DFT results

With PET-OMat-S (machine-learned potential), we obtain for MoNbIr2O8 (Pm) a volume of 11.6 Å³ per atom. With PBEsol, we obtain for CoPdOSe (R3m) a volume of 13.8 Å³ per atom. Calculations on YInAlN3 (P21) with PBEsol yield a volume of 14.1 Å³ per atom. With PBEsol, we obtain for LiKO8Cl2 (R-3m) (under an applied pressure of 5 GPa) a volume of 11.3 Å³ per atom. With r2SCAN, we obtain for thortveitite-type Mg2As2O7 (C2/m) a volume of 11.8 Å³ per atom. When it is measured, the volume is 11.77 Å³/atom (diffraction). With PET-OMat-S (machine-learned potential), we obtain for AgPt (P-6m2) (+0.75% uniaxial deformation along [0001]) a volume of 16.5 Å³ per atom. Calculations on Sn4S7Se (R3m) with PBE yield a volume of 24.9 Å³ per atom. With PET-MAD-S 1.6 (machine-learned potential), we obtain for MoLi6O6 (R-3) a volume of 9.7 Å³ per atom. Calculations on AlIn5N6 (P3m1) ((0001) biaxial strain, ε = -1.5%) with PBEsol+D3 yield a volume of 14.5 Å³ per atom. Calculations on SiWO5 (Pm) ((001) biaxial strain, ε = +0.5%) with rev-vdW-DF2 yield a volume of 13.2 Å³ per atom. Calculations on AgPdAl2 (Fm-3m) with revPBE yield a volume of 15.8 Å³ per atom. With MACE-MPA-0 (machine-learned potential), we obtain for Fe2BaS4 (I4/m) (-1.5% uniaxial deformation along [001]) a volume of 20.5 Å³ per atom. Calculations on zinc blende CdSe ((111) biaxial strain, ε = -1.5%) with Stillinger-Weber (force field) yield a volume of 27.1 Å³ per atom. Measurements on unstrained CdSe (P63mc) find a volume of 28.05 Å³/atom (diffraction). Calculations on Re3WO12 (Pmm2) (+0.8% uniaxial deformation along [100]) with rVV10 yield a volume of 12.6 Å³ per atom. With EAM (force field), we obtain for tetragonal Al3Zr a volume of 18.5 Å³ per atom. Experiment gives it a volume of 17.34 Å³/atom (diffraction). With SevenNet-l3i5 (machine-learned potential), we obtain for HfCa2TeO6 (C2/m) a volume of 13.7 Å³ per atom. With r2SCAN, we obtain for Ta2AsP (Imm2) (+3% uniaxial deformation along [010]) a volume of 16.7 Å³ per atom. With PET-OMAD-S (machine-learned potential), we obtain for delafossite CoPdO2 a volume of 10.1 Å³ per atom. Calculations on L12 Ru3Nb (Pm-3m) (under an applied pressure of 10 GPa) with PBEsol yield a volume of 13.8 Å³ per atom. Calculations on FeCo2Ni3 (C2/m) (at 10 GPa) with PBEsol yield a volume of 10.1 Å³ per atom. With PBEsol, we obtain for ZrWTe8 (P422) a volume of 28.9 Å³ per atom. Calculations on AlGa2ScO6 (R3) ((0001) biaxial strain, ε = -3%) with MACE-MPA-0 (machine-learned potential) yield a volume of 9.7 Å³ per atom. Calculations on CSi5 (P3m1) with SevenNet-l3i5 (machine-learned potential) yield a volume of 16.7 Å³ per atom. With SevenNet-0 (machine-learned potential), we obtain for SnIn2Cu2Sb (P-4m2) ((001) biaxial strain, ε = +4.5%) a volume of 23.7 Å³ per atom. With PBE+U, we obtain for Zn7Ni2CdO10 (P3m1) a volume of 12.7 Å³ per atom. Calculations on Cu2CN2 (I4/mmm) (-2.25% biaxial strain in the (100) plane) with PBEsol yield a volume of 11.7 Å³ per atom. Calculations on Nb2SSe2Te (P3m1) with optB88-vdW yield a volume of 23.5 Å³ per atom. With PBE, we obtain for Sn2PdAu (P-31m) (under an applied pressure of 2 GPa) a volume of 21.8 Å³ per atom. With PW91, we obtain for NiPtCoFe (Pmmm) a volume of 12.5 Å³ per atom. With PBEsol, we obtain for V3Se4 (C2/m) ((001) biaxial strain, ε = +2%) a volume of 17.7 Å³ per atom. Measurements on unstrained V3Se4 (C2/m) find a volume of 18.24 Å³/atom (diffraction). With LDA, we obtain for CrO3 (Ama2) ((010) biaxial strain, ε = -0.8%) a volume of 12.6 Å³ per atom. In experiments on unstrained CrO3 (Ama2), the volume is 14.71 Å³/atom (diffraction). With PBE, we obtain for Pb2SSe (Pmm2) a volume of 28.8 Å³ per atom.